With DFT (r2SCAN), we obtain for TaVN in P-3m1, no. 164 (on the lattice of TaNbN) a room-temperature resistivity of 42.0 μΩ·cm. With DFT (r2SCAN), we obtain for AgAl5 in P-3m1, no. 164 a room-temperature resistivity of 5.7 μΩ·cm. Calculations on SrTa2Pt2 in I4/mmm, no. 139 with DFT (PBEsol) yield a room-temperature resistivity of 17.8 μΩ·cm. With DFT (r2SCAN), we obtain for CrB-type calcium monosilicide a room-temperature resistivity of 36.9 μΩ·cm. In experiments on CaSi (Cmcm), the resistivity is 282 μΩ cm (polycrystal, 273 K). With DFT (r2SCAN), we obtain for BaMgAu2Zn2 in P-3m1 a room-temperature resistivity of 18.9 μΩ·cm. With DFT (r2SCAN), we obtain for C54 titanium disilicide in Fddd, no. 70 (+1.2% uniaxial strain along [001]) a room-temperature resistivity of 11.4 μΩ·cm. In the lab, unstrained TiSi2 (C54, Fddd) shows a resistivity of 15 μΩ cm. With DFT (PBEsol), we obtain for ScZrRuRh in F-43m, no. 216 a room-temperature resistivity of 10.2 μΩ·cm. With DFT (PBEsol), we obtain for TaPt2 in Cmcm, no. 63 a room-temperature resistivity of 22.5 μΩ·cm. Calculations on Mg2Rh in C2/c, no. 15 with DFT (r2SCAN) yield a room-temperature resistivity of 14.2 μΩ·cm. With DFT (PBEsol), we obtain for LaRuSn3 in I4mm a room-temperature resistivity of 26.8 μΩ·cm. Calculations on Sc2HfSe4 in Cmmm, no. 65 with DFT (PBEsol) yield a room-temperature resistivity of 48.4 μΩ·cm. Calculations on ordered Zr0.5Ti1.5C in Pm, no. 6 with DFT (r2SCAN) yield a room-temperature resistivity of 38.0 μΩ·cm. With DFT (r2SCAN), we obtain for MgNiP in P4/nmm a room-temperature resistivity of 26.7 μΩ·cm. With DFT (PBEsol), we obtain for Cu3Zn in Pmm2, no. 25 a room-temperature resistivity of 3.1 μΩ·cm. With DFT (r2SCAN), we obtain for Sr2PdGe in Amm2, no. 38 a room-temperature resistivity of 73.4 μΩ·cm. With DFT (PBEsol), we obtain for Y2Si3 in Fdd2, no. 43 (on the lattice of Sc2Si3) a room-temperature resistivity of 30.9 μΩ·cm.